With MACE-MPA-0 (machine-learned potential), we obtain for orthorhombic Ti3Ge (Cmcm) a volume of 16.0 Å³/atom. Calculations on tetragonal Ag2Zn2Sn (P4/mbm) with DFT-PBEsol yield a volume of 17.7 Å³/atom. With DFT-HSE06, we obtain for OsGe (P213) a volume of 14.6 Å³/atom. With DFT-PBEsol, we obtain for tetragonal Ga8N (I4/mmm) a volume of 16.5 Å³/atom. Calculations on triclinic CdPb2Sn3Te5Se (P1) with DFT-PBEsol yield a volume of 30.2 Å³/atom. With DFT (LDA), we obtain for TiV3N4 (Pm-3m) a volume of 8.5 Å³/atom. Calculations on trigonal SrAs2S6 (P-31m) with DFT-PBEsol yield a volume of 23.1 Å³/atom. Calculations on tetragonal La2Sc2Ge2N (I4/mmm) with DFT-PBEsol yield a volume of 21.4 Å³/atom. Calculations on rhombohedral LiBaSr3B3N6 (R-3m) with DFT-r2SCAN yield a volume of 15.3 Å³/atom. Experiment gives FeS2 (Pnnm) a volume of 13.61 Å³/atom (diffraction). Calculations on marcasite FeS2 (Pnnm) with DFT-r2SCAN yield a volume of 13.5 Å³/atom. Calculations on trigonal MgZn2O3 (P-3m1) with rigid-ion Morse (force field) yield a volume of 9.2 Å³/atom. Calculations on V5RhPt4 (P4/mmm) with DFT-PBEsol yield a volume of 13.7 Å³/atom. Calculations on tetragonal Co4LiZnGe2 (P4/mmm) with DFT-PBEsol yield a volume of 11.2 Å³/atom. Calculations on rhombohedral IrRh2Pt (R-3m) with DFT-PBEsol yield a volume of 14.0 Å³/atom. Calculations on CeSeF (P4/nmm) with DFT-PBEsol yield a volume of 18.9 Å³/atom. When YbBr2 (Pnnm) is measured, the volume is 33.46 Å³/atom (diffraction). Calculations on orthorhombic YbBr2 (Pbcn) with DFT-HSE06 yield a volume of 34.3 Å³/atom. With r2SCAN+D3(BJ)-ATM, we obtain for Y2O2BrI (P4mm) a volume of 22.1 Å³/atom. Calculations on 2H-SrNiO3 with PET-MAD-S 1.6 (machine-learned potential) yield a volume of 11.9 Å³/atom. With SevenNet-0 (machine-learned potential), we obtain for tetragonal Ce4Te3SeF4 (I4mm) a volume of 22.6 Å³/atom. With PET-MAD-S 1.6+D3(BJ) (machine-learned potential), we obtain for rhombohedral CaPS3 (R-3) a volume of 23.3 Å³/atom. With DFT-r2SCAN, we obtain for Ni3SnSe4 (Amm2) a volume of 20.9 Å³/atom. With DFT-r2SCAN, we obtain for V11Cr (Cmmm) a volume of 13.1 Å³/atom. Calculations on hexagonal Zr3Rh2NiGa3 (P-62m) with DFT-PBEsol yield a volume of 16.1 Å³/atom. Calculations on rhombohedral LaLuGa2O6 (R32) with DFT-PBEsol yield a volume of 11.2 Å³/atom.